DFT results

Calculations on AgBa2 (I4/mmm) with r²SCAN+rVV10 yield a volume per atom of 43 A^3/atom.
With r2SCAN, we obtain for V9S8 (P1) a volume per atom of 17 A^3/atom.
With r2SCAN, we obtain for HfBa2O4 (I4/mmm) a volume per atom of 17 A^3/atom.
With r2SCAN, we obtain for a configurationally random alloy of Sc0.75Zr2.25Fe2Si3 (Cmcm) a volume per atom of 16 A^3/atom.
Calculations on 4H(b)-TaSe2 with r²SCAN+rVV10 yield a volume per atom of 22 A^3/atom. In experiments on it, the volume is 21.67 Å³/atom (diffraction).
With r2SCAN, we obtain for TaZrN (P4/nmm) a volume per atom of 14 A^3/atom.
Calculations on SnAlIn2Se6 (C2/c) with r²SCAN+rVV10 yield a volume per atom of 27 A^3/atom.
Calculations on a random alloy of CrNbGaC (P63/mmc) with r2SCAN yield a volume per atom of 13 A^3/atom.
With r²SCAN+U, we obtain for a random alloy of Ni0.25Mg0.75MoO4 (P2/c) a volume per atom of 11 A^3/atom.
With r2SCAN, we obtain for a random alloy of La0.375Y0.625VO4 (I41/amd) a volume per atom of 14 A^3/atom.
With r²SCAN+rVV10, we obtain for a configurationally random alloy of Pb0.255Ca0.745S (Fm-3m) a volume per atom of 24 A^3/atom.
Calculations on GeS2 (I-42d) with r2SCAN yield a volume per atom of 24 A^3/atom. Experimentally, GeS2 (I-42d) has a volume of 22.88 Å³/atom (diffraction).
Calculations on a random alloy of Cr0.75Nb2.25B4 (Immm) with r2SCAN yield a volume per atom of 10 A^3/atom.
With r2SCAN, we obtain for Sc2BaO4 (C2/c) a volume per atom of 14 A^3/atom. As measured, Sc2BaO4 (C2/c) has a volume of 14.01 Å³/atom (diffraction).
With r²SCAN+U, we obtain for a configurationally random alloy of CaNi0.75Fe0.25Si2O6 (C2/c) a volume per atom of 11 A^3/atom.
With r2SCAN, we obtain for a configurationally random alloy of Sr0.5Ba0.5Cu2Ga (R-3m) a volume per atom of 22 A^3/atom.
With r2SCAN, we obtain for a configurationally random alloy of CuAl0.25Ga0.75S2 (I-42d) a volume per atom of 19 A^3/atom.
With r2SCAN, we obtain for pyrochlore Ir2Bi2O7 a volume per atom of 13 A^3/atom.
Calculations on ZnSrBaAs2 (Cmc2_1) with r²SCAN+rVV10 yield a volume per atom of 28 A^3/atom.
With r2SCAN, we obtain for Ta2SnO6 (C2/c) a volume per atom of 13 A^3/atom. Measurements on Ta2SnO6 (Cc) find a volume of 12.85 Å³/atom (diffraction).
With r2SCAN, we obtain for a random alloy of Cr0.75Ti0.25N (Fm-3m) a volume per atom of 9 A^3/atom.
Calculations on a random alloy of Sc5Ge0.75Si2.25 (P63/mcm) with r2SCAN yield a volume per atom of 20 A^3/atom.
With r²SCAN+U, we obtain for ZnMo2O4 (Fd-3m) a volume per atom of 12 A^3/atom.
With r2SCAN, we obtain for TaTi5O12 (C2/m) a volume per atom of 11 A^3/atom.
With r²SCAN+rVV10, we obtain for a configurationally random alloy of Cd0.864Ge0.136Se (P6_3mc) a volume per atom of 28 A^3/atom.
Calculations on BaTe2F10 (C2/c) with r²SCAN+rVV10 yield a volume per atom of 15 A^3/atom.
With r²SCAN+U, we obtain for a configurationally random alloy of Zn0.5Mg0.5V2O4 (I4_1/a) a volume per atom of 11 A^3/atom.
With r²SCAN+U, we obtain for spinel Fe2ZnO4 (Fd-3m) a volume per atom of 11 A^3/atom. As measured, it has a volume of 10.74 Å³/atom (diffraction).
Calculations on a random alloy of Li0.5Ag0.5TaO3 (R3c) with r2SCAN yield a volume per atom of 12 A^3/atom.
Calculations on a random alloy of Fe0.492Pt0.508 (Fm-3m) with r2SCAN yield a volume per atom of 14 A^3/atom.
With r2SCAN, we obtain for a configurationally random alloy of PbZr0.75Hf0.25O3 (Pbam) a volume per atom of 14 A^3/atom.
Calculations on a configurationally random alloy of Si0.75Cr0.25Se2 (P2_1/c) with r²SCAN+rVV10 yield a volume per atom of 27 A^3/atom.